Compound	Space group	Case	experimental value	Functional	Remark	Result
Ga2Te3	No. 70	-	-	PET-OMat-S (machine-learned potential)	-	volume 29.9 Å³ per atom
NiK4O4	No. 12	non-spin-polarized	-	DFT (PBEsol)	-	volume 17.1 Å³ per atom
InPtU	No. 189	(10-10) in-plane biaxial strain of +1.5%	-	SevenNet-l3i5 (machine-learned potential)	-	energy relative to the unstrained structure 3.365 meV per atom; ⟨σ_∥⟩ (tension positive) 1.598 GPa
AuCuAgI2Br2	No. 40	-	-	r²SCAN-L	-	electronic DOS in a window of about ±0.4 eV centered on the Fermi energy 0.809 states/eV per atom
Mo2VHfN4	No. 156	-	-	DFT (LDA)	doubtful: the average over energy may be far from the value at the Fermi level itself, and can even change the other way	electronic DOS in a window of about ±0.2 eV centered on the Fermi energy 0.458 states/eV per atom
FeGa3La4O12	No. 2	-	-	hybrid DFT (HSE06)	-	Voigt–Reuss–Hill shear modulus 88.32 GPa; Young's modulus (Voigt–Reuss–Hill average) 227.3 GPa; highest spin magnetic moment among all atomic sites 4.147 Bohr magnetons; ν_VRH 0.287; v_L (polycrystal) 6.467 km/s; polycrystalline shear wave velocity 3.535 km/s
C7H5F2NO	No. 4	-	volume = 10.34 Å³/atom (123 K, diffraction)	r²SCAN+D3(BJ)	-	volume 9.8 Å³ per atom
Pd2Yb	No. 227	-	-	DFT (PBEsol)	doubtful: two programs disagree under PBEsol	formation energy from the elements -0.86 eV atom⁻¹
C3H3BrN2O3	No. 11	under 6 GPa	-	rVV10	-	volume 9.5 Å³ per atom
ScPd6Te	P4/mmm	-	-	DFT (r2SCAN)	-	computed energy band gap 0.00 eV
NbS2	P63/mmc	-	-	vdW-DF-cx	-	electronic DOS in a window of about ±0.4 eV centered on the Fermi energy 0.593 states/eV per atom
InBiTe	Pnma	-	-	DFT (PBEsol)	doubtful: the gap is so narrow that the bands may be inverted	hole effective mass (harmonic mean over directions) 0.340 m₀
SnCr3	No. 223	-	-	DFT (PBEsol)	-	ν_VRH 0.305; v_L (polycrystal) 6.351 km/s; polycrystalline shear wave velocity 3.364 km/s; Debye temperature from elastic constants 472.9 K
Nb4AgCu3O12	No. 1	under 5 GPa	-	DFT (r2SCAN)	-	conduction-band effective mass 0.99 m₀
Ru3V2Y	No. 123	under 3 GPa	-	DFT (r2SCAN)	-	volume 15.3 Å³ per atom
BTe3O3F15	P63/m	+3% biaxial strain in the (0001) plane	-	GW (G0W0@r²SCAN)	-	computed energy band gap 9.14 eV
Hg3SeTe2	No. 119	under 2 GPa	-	PET-OMat-S (machine-learned potential)	-	volume 33.2 Å³ per atom
Ga6Al2P5Sb3	R3m	-	-	DFT (PBEsol)	-	volume 23.3 Å³ per atom
AlB4N5	No. 119	(100) in-plane biaxial strain of -0.5%	-	hybrid DFT (HSE06)	-	volume 6.6 Å³ per atom
Mo2NbSnS8	No. 187	-	-	rev-vdW-DF2	-	electronic DOS in a window of about ±0.4 eV centered on the Fermi energy 0.259 states/eV per atom
VZrCN	R3m	-	-	optB88-vdW	-	volume 10.8 Å³ per atom
Hf3Ca4O10	No. 139	-	-	MACE-MPA-0 (machine-learned potential)	without LO-TO splitting	highest optical phonon frequency at Γ 812 1/cm
InMnAgTe3	No. 8	moments aligned ↑↑↓	-	PBEsol+U	-	computed energy band gap 0.33 eV
CoFeMn2	No. 44	-	-	DFT (r2SCAN)	doubtful	m_L (most magnetic element) 0.047 Bohr magnetons
Tl3AsSe3	No. 160	-	band gap = 1.3 eV	GW (G0W0@PBEsol)	-	computed energy band gap 0.70 eV
VNi	I41/amd	-	-	MEAM (force field)	-	volume 12.6 Å³ per atom
Sn3AlAg2Ca2	No. 8	under 0.5 GPa	-	PBEsol+D3(BJ)	-	electronic DOS in a window of about ±0.2 eV centered on the Fermi energy 0.414 states/eV per atom
LaTiNO2	Pmma	-	-	DFT (r2SCAN)	-	hole effective mass (harmonic mean over directions) 0.497 m₀
Pt2Li	Fd-3m	-	volume = 18.29 Å³/atom (diffraction)	DFT (LDA)	-	volume 16.3 Å³ per atom
GaCu2Sc2	No. 127	under uniaxial strain of +2.4% in the [110] direction, other dimensions fixed	-	DFT (r2SCAN)	-	avg. NN distance r_NN 2.603 Å; min. Ga–1NN distance 2.741 Å; largest Ga–ligand distance in the first coordination shell 2.780 Å
PdPt2Ta	No. 59	(001) in-plane biaxial strain of -1.6%	-	DFT (r2SCAN)	-	volume 15.2 Å³ per atom
FeCs2F5	No. 123	cell parameters taken from Rb2FeF5	-	DFT (r2SCAN)	-	highest spin magnetic moment among all atomic sites 4.208 Bohr magnetons